- ZrGe3O8 (P2/m, monoclinic): HSE03 computed Eg^dir 2.682 eV
- Zr2SiGeO8 (Cm, monoclinic): WC computed Eg^dir 3.666 eV
- Ga8TeSe7 (P3m1, trigonal), -1.6% biaxial strain in the (0001) plane: PBEsol+D3 computed Eg^dir 0.548 eV
- Ba3TiO5 (I4/mcm, tetragonal), +1% biaxial strain in the (110) plane: B3LYP computed Eg^dir 4.431 eV
- W3MoSe8 (P-6m2, hexagonal), +1% biaxial strain in the (0001) plane: LDA computed Eg^dir 1.196 eV
- Mg2CdHgTe4 (Cm), +1% biaxial strain in the (010) plane: GLLB-SC computed Eg^dir 1.691 eV
- BaSrHf2O6 (Fm-3m, cubic), on the lattice of BaSrTi2O6: PBEsol computed Eg^dir 3.651 eV
- Sc2InAlO6 (R3), +1% biaxial strain in the (0001) plane: HSE06 computed Eg^dir 5.478 eV
- potassium chlorostannate (P21/c, monoclinic): PBE+D3 computed Eg^dir 2.786 eV
- K6Si2O7 (P21/c), +3% biaxial strain in the (100) plane: vdW-DF2 computed Eg^dir 3.350 eV
- SnZnO2 (Cmc21, orthorhombic): LDA computed Eg^dir 1.300 eV
- SnGeSiO6 (P2, monoclinic): HSE06 computed Eg^dir 4.829 eV
- Ba2SbTaO6 (Fm-3m, cubic), at 2.5 GPa: PBE computed Eg^dir 1.702 eV
- MgSnO2 (Imma, orthorhombic), -2.4% uniaxial strain along [010]: HSE06@PBE computed Eg^dir 2.361 eV
- Ge3Si (P-6m2), -1.5% uniaxial strain along [0001]: PBEsol (remark: doubtful: the gap is so narrow that the bands may be crossed or inverted) computed Eg^dir 0.111 eV
- dimagnesium silicate (Fd-3m, cubic): PBE computed Eg^dir 4.943 eV; vs experiment: Mg2SiO4 (forsterite, Pnma): band gap = 8.8 eV (298 K, approximate value)
- AlGa2N3 (I-4m2, tetragonal): HSE06@PBE computed Eg^dir 3.761 eV; vs experiment: AlGa2N3 (alloy, P63mc): band gap = 4.09 eV (film, photoluminescence peak)
- LiNbS3 (R3c, rhombohedral), -3% biaxial strain in the (0001) plane: PBE0@PBE computed Eg^dir 2.511 eV
- BiSbSe3, sheet: r2SCAN+D3(BJ) computed Eg^dir 1.299 eV
- K5NaSe3 (P-62m): MS2 computed Eg^dir 1.586 eV
- YScAlN3 (P3m1, trigonal): r2SCAN computed Eg^dir 1.928 eV
- Cd5ZnS5Se (P2, monoclinic): LDA computed Eg^dir 0.829 eV
- WMoS4, sheet, -2% uniaxial strain along a shortest lattice vector: AM05 computed Eg^dir 1.851 eV
- LaScB2O6 (R-3, rhombohedral): SCAN computed Eg^dir 5.353 eV
- Ga2AlAs3 (P3m1, trigonal), -1.2% biaxial strain in the (0001) plane: HSE06@PBE computed Eg^dir 1.554 eV
- 10H-zinc(II) sulfide: PBE0@PBE computed Eg^dir 4.068 eV; vs experiment: ZnS (sphalerite, F-43m): band gap = 3.54 eV (298 K)
- LiBiZr2O6 (P4/mmm, tetragonal): PBE computed Eg^dir 2.391 eV
- Ba3HfTi2O9 (Amm2): PBE computed Eg^dir 2.518 eV
- Mg2STe (P3m1), -1% biaxial strain in the (11-20) plane: PBE0@PBE computed Eg^dir 3.026 eV
- ScGaAl2N4 (P-42m, tetragonal), -0.8% biaxial strain in the (001) plane: B3LYP computed Eg^dir 5.262 eV
- 2H-copper(I) aluminate, +2.4% biaxial strain in the (0001) plane, other dimensions held: r2SCAN computed Eg^dir 2.959 eV
- Al5C3N (P63mc): PBEsol computed Eg^dir 1.485 eV